Simulation summary

PET-OMat-S (machine-learned potential) gives CoNiAgCu in Pmm2 a bulk modulus B of 143 GPa.

DFT-PBEsol gives Rh2O3(II)-type Ga2O3 (uniaxial strain ∥ [001]: -2%) a lowest ω_opt(Γ) (< 0 if imaginary) of 134.3 cm⁻¹.

DD-r2SCANH gives Cl1 Cu1 S2 in C2221, #20 a theoretical band gap of 1.6 eV.

DFT-PBEsol gives Ge2 Y1 in Fddd, #70 a mean atomic volume of 21 A^3/atom.

DFT-r2SCAN predicts that Ge1 La2 Mo1 O8 in I-4, #82 (+2.4% (001) biaxial strain) has a static k value of 17.

DFT-PBEsol predicts that C1 Pb1 Si4 in Imm2, #44 (remark: without LO-TO splitting) has a highest-frequency Γ mode without LO–TO splitting of 653 cm⁻¹.

r2SCAN+SOC gives Ac1 Na2 Se4 Y1 in P2/m, #10 a theoretical direct gap E_g,dir of 2.390 eV.

DFT (LDA) gives CH4 in I-43m, #217 a mean atomic volume of 8 A^3/atom.

optB88-vdW predicts that As1 Cs2 In1 in Amm2, #38 has a formation energy per atom of -0.5 eV per atom.

DFT-HSE06 gives B2 Fe1 Mn1 in Amm2, #38 ((001) biaxial strain, ε_∥ = +4.5%, ε_⊥ = 0) a density of states N(E) averaged over approximately E_F ± 0.2 eV of 0.274 states/eV per atom, an electron spin polarization in an energy window around E_F of -9.93 %, a largest on-site spin moment of 3.317 μB, an energy difference ΔE with respect to the unstrained lattice of 45.97 meV atom⁻¹ and a mean in-plane stress σ_∥ (positive = tensile) of 16.71 GPa.

DFT-PBEsol predicts that A15 Nb3Sn in Pm-3n, #223 (uniaxial strain ∥ [001]: -0.8%) has a mean atomic volume of 18 A^3/atom. In the lab, unstrained Nb3Sn (Pm-3n) shows a volume of 18.33 Å³/atom (diffraction).

DFT-PBEsol gives Ta5MoCN5 in P3m1 a density of states N(E) averaged over approximately E_F ± 0.4 eV of 0.241 states/eV per atom, a modulus of rigidity (Hill average) of 232.4 GPa, an E_VRH of 571.7 GPa, an elastic tensor component C11 of 649.5 GPa, an elastic tensor component C12 of 203.8 GPa and an elastic tensor component C13 of 162.5 GPa.

DFT-PBEsol gives TiRhPdCu in Pmmm (on the lattice of ZrRhPdCu) a mean nearest-neighbor separation of 2.677 Å and a ⟨d_NN⟩ (Ti site, 12-fold coordination) of 2.760 Å.

PBE0 gives Al2 S1 Se2 in Cc, #9 (at the lattice parameters of Ga2SSe2) a theoretical direct gap E_g,dir of 4.372 eV.

N12 predicts that double perovskite Ba2ScNbO6 in Fm-3m (remark: without LO-TO splitting) has a highest-frequency Γ mode without LO–TO splitting of 792 cm⁻¹.

DFT-PBEsol predicts that L11-ordered AuCu (remark: without LO-TO splitting) has a highest-frequency Γ mode without LO–TO splitting of 225 cm⁻¹.